{"formula": "ordered TiGa₀.₅Al₀.₅", "sg": "Pmm2", "case": "uniaxial strain ε = -1.5% along [100]", "xc": "DFT (LDA)", "lattice constant a [Å]": 2.721, "lattice constant b [Å]": 5.527, "lattice constant c [Å]": 11.88, "density [g/cm³]": 5.366, "mean distance to the nearest neighbour [Å]": 2.721, "shortest distance from Ti to its first shell of neighbours [Å]": 2.721}
{"formula": "antiperovskite ZnMn₃C", "case": "FM", "experiment": "ZnMn3C (cubic, Pm-3m): a = 3.924 Å (298 K)", "xc": "DFT-PBE", "lattice constant a [Å]": 3.871, "density [g/cm³]": 6.935, "mean distance to the nearest neighbour [Å]": 2.096}
{"formula": "T2-Al₂MgC₂", "case": "+1.2% equibiaxial strain in (0001)", "experiment": "unstrained Al2MgC2 (P-3m1): a = 3.377 Å", "xc": "DFT-PBEsol", "lattice constant a [Å]": 3.416, "lattice constant c [Å]": 5.741, "density [g/cm³]": 2.927, "mean distance to the nearest neighbour [Å]": 2.122, "shortest distance from Mg to its first shell of neighbours [Å]": 2.509, "longest distance from Mg to its first shell of neighbours [Å]": 2.816}
{"formula": "ordered InTe₀.₇₅S₀.₂₅", "sg": "Cmmm", "case": "+1.6% equibiaxial strain in (001)", "xc": "DFT-PBE", "lattice constant a [Å]": 7.229, "lattice constant b [Å]": 12.31, "lattice constant c [Å]": 11.85, "density [g/cm³]": 5.506, "mean distance to the nearest neighbour [Å]": 2.954, "shortest distance from In to its first shell of neighbours [Å]": 2.536}
{"formula": "Zr₈CN₇", "sg": "C2/m", "case": "uniaxial strain ε = +3.6% along [100]", "xc": "DFT-PBE", "lattice constant a [Å]": 21.16, "lattice constant b [Å]": 3.378, "lattice constant c [Å]": 5.604, "density [g/cm³]": 6.994, "mean distance to the nearest neighbour [Å]": 2.287, "shortest distance from Zr to its first shell of neighbours [Å]": 2.283}
{"formula": "Ni₅PtCoFe", "sg": "P4/mmm", "case": "uniaxial strain ε = +2.4% along [110]", "xc": "DFT-PBE", "lattice constant a [Å]": 3.646, "lattice constant c [Å]": 7.094, "density [g/cm³]": 10.62, "mean distance to the nearest neighbour [Å]": 2.510, "shortest distance from Ni to its first shell of neighbours [Å]": 2.498, "longest distance from Ni to its first shell of neighbours [Å]": 2.608}
{"formula": "GaIn₂Sb₃", "sg": "Imm2", "case": "uniaxial strain ε = +0.8% along [010]", "xc": "DFT-PBEsol", "lattice constant a [Å]": 4.501, "lattice constant b [Å]": 13.61, "lattice constant c [Å]": 6.343, "density [g/cm³]": 5.680, "mean distance to the nearest neighbour [Å]": 2.707, "shortest distance from Sb to its first shell of neighbours [Å]": 2.653}
{"formula": "W2N", "sg": "P-31m", "experiment": "W2N (cubic, Fm-3m): density 17.8 g/cm³ (298 K)", "xc": "DFT-PBE", "lattice constant a [Å]": 5.181, "lattice constant c [Å]": 4.831, "density [g/cm³]": 16.93, "mean distance to the nearest neighbour [Å]": 2.083, "shortest distance from W to its first shell of neighbours [Å]": 2.070, "longest distance from W to its first shell of neighbours [Å]": 2.127}
{"formula": "1T-hafnium diselenide", "sg": "P3̄m1", "experiment": "a = 3.748 Å (CdI2 type), density 7.46 g/cm³", "xc": "PBE+D3(BJ)", "lattice constant a [Å]": 3.713, "lattice constant c [Å]": 6.082, "density [g/cm³]": 7.692, "mean distance to the nearest neighbour [Å]": 2.666}
{"formula": "PtZrS₄", "sg": "P2/m", "case": "uniaxial strain ε = +2% along [010]", "xc": "PBE+D3(BJ)", "lattice constant a [Å]": 5.584, "lattice constant b [Å]": 3.681, "lattice constant c [Å]": 5.797, "density [g/cm³]": 5.789, "mean distance to the nearest neighbour [Å]": 2.454, "shortest distance from S to its first shell of neighbours [Å]": 2.431}
{"formula": "Sn₆V₆Sc", "sg": "P6/mmm", "experiment": "a = 5.473, c = 9.172 Å (295 K, powder X-ray diffraction)", "xc": "DFT-PBE", "lattice constant a [Å]": 5.466, "lattice constant c [Å]": 9.247}
{"formula": "CoFe", "sg": "P-6m2", "experiment": "CoFe (phase not stated): density 8.3 g/cm³ (Permendur, nominal 50% Co)", "xc": "DFT-PBE", "remark": "not the ground state", "lattice constant a [Å]": 2.500, "lattice constant c [Å]": 4.190, "density [g/cm³]": 8.406, "mean distance to the nearest neighbour [Å]": 2.500, "shortest distance from Fe to its first shell of neighbours [Å]": 2.500, "longest distance from Fe to its first shell of neighbours [Å]": 2.544}
{"formula": "Al₂GaSb₃", "sg": "Cm", "xc": "DFT-PBEsol", "lattice constant a [Å]": 7.532, "lattice constant b [Å]": 13.05, "lattice constant c [Å]": 7.533, "density [g/cm³]": 4.653, "mean distance to the nearest neighbour [Å]": 2.657, "β of the conventional cell [°]": 109.4}
{"formula": "Ni₃PtGe₂Si₂", "sg": "Pm", "case": "uniaxial strain ε = -1% along [010]", "xc": "DFT-PBEsol", "lattice constant a [Å]": 5.341, "lattice constant b [Å]": 3.408, "lattice constant c [Å]": 11.64, "density [g/cm³]": 8.977, "mean distance to the nearest neighbour [Å]": 2.328, "shortest distance from Ge to its first shell of neighbours [Å]": 2.305}
{"formula": "ordered PbHf₀.₅Ti₀.₅O₃", "sg": "I4/m", "case": "+1.6% equibiaxial strain in (001)", "xc": "DFT-PBEsol", "lattice constant a [Å]": 5.728, "lattice constant c [Å]": 7.984, "density [g/cm³]": 9.341, "mean distance to the nearest neighbour [Å]": 2.118, "shortest distance from Hf to its first shell of neighbours [Å]": 2.052, "longest distance from Hf to its first shell of neighbours [Å]": 2.089}
{"formula": "GaN₅O₁₄", "sg": "I4̄", "case": "at 4.5 GPa", "experiment": "GaN5O14 (I-4) at ambient pressure: a = 9.277, c = 6.115 Å (single crystal, 298 K, single-crystal X-ray diffraction)", "xc": "r²SCAN+D3(BJ)", "lattice constant a [Å]": 8.467, "lattice constant c [Å]": 5.701, "density [g/cm³]": 2.956, "mean distance to the nearest neighbour [Å]": 1.264, "shortest distance from O to its first shell of neighbours [Å]": 1.134, "longest distance from O to its first shell of neighbours [Å]": 1.337}
{"formula": "zinc blende aluminum phosphide", "sg": "F4̄3m", "case": "-1.6% equibiaxial strain in (111)", "experiment": "unstrained AlP (cubic, F-43m): a = 5.451 Å, density 2.4 g/cm³ (300 K)", "xc": "DFT-PBE", "lattice constant a [Å]": 5.463, "density [g/cm³]": 2.362, "mean distance to the nearest neighbour [Å]": 2.360, "shortest distance from Al to its first shell of neighbours [Å]": 2.360, "longest distance from Al to its first shell of neighbours [Å]": 2.381, "strain normal to the (111) plane [%]": 0.847}
{"formula": "Pd₄Pt", "sg": "R3̄m", "case": "uniaxial strain ε = +1% along [0001]", "xc": "DFT-PBEsol", "lattice constant a [Å]": 2.734, "lattice constant c [Å]": 34.02, "density [g/cm³]": 14.04, "mean distance to the nearest neighbour [Å]": 2.734, "shortest distance from Pd to its first shell of neighbours [Å]": 2.734, "longest distance from Pd to its first shell of neighbours [Å]": 2.777}
{"formula": "rutile VO2", "sg": "P42/mnm", "experiment": "a = 4.54 Å (rutile, X-ray diffraction), density 4.65 g/cm³ (C4 (rutile type))", "xc": "DFT-PBE", "lattice constant a [Å]": 4.588, "lattice constant c [Å]": 2.843, "density [g/cm³]": 4.602, "mean distance to the nearest neighbour [Å]": 1.925, "shortest distance from O to its first shell of neighbours [Å]": 1.925, "longest distance from O to its first shell of neighbours [Å]": 1.946}
{"formula": "6H-silicon carbide", "case": "uniaxial strain ε = +1% along [112̄0]", "experiment": "unstrained SiC (6H, P63mc): a = 3.081, c = 15.117 Å (297 K, Debye-Scherrer), density 3.21 g/cm³", "xc": "DFT-PBE", "lattice constant a [Å]": 3.098, "lattice constant c [Å]": 15.17, "density [g/cm³]": 3.149, "mean distance to the nearest neighbour [Å]": 1.896, "shortest distance from Si to its first shell of neighbours [Å]": 1.895, "longest distance from Si to its first shell of neighbours [Å]": 1.905}
{"formula": "Fe₅Cr₂Li₅O₁₂", "sg": "C2", "xc": "PBE+U", "lattice constant a [Å]": 5.182, "lattice constant b [Å]": 8.972, "lattice constant c [Å]": 9.994, "β of the conventional cell [°]": 99.10}
{"formula": "SnHfSr₂O₆", "sg": "C2/m", "xc": "DFT-PBEsol", "lattice constant a [Å]": 9.916, "lattice constant b [Å]": 5.738, "lattice constant c [Å]": 5.766, "density [g/cm³]": 7.068, "mean distance to the nearest neighbour [Å]": 2.148, "β of the conventional cell [°]": 125.5}
{"formula": "BaLiAs", "sg": "P6̄m2", "xc": "DFT-PBE", "lattice constant a [Å]": 4.538, "lattice constant c [Å]": 4.600, "density [g/cm³]": 4.437, "mean distance to the nearest neighbour [Å]": 2.909}
{"formula": "Ni₃CoSi₈", "sg": "Cmmm", "xc": "DFT-PBE", "lattice constant a [Å]": 7.648, "lattice constant b [Å]": 10.79, "lattice constant c [Å]": 3.830, "density [g/cm³]": 4.830, "mean distance to the nearest neighbour [Å]": 2.323, "shortest distance from Si to its first shell of neighbours [Å]": 2.310}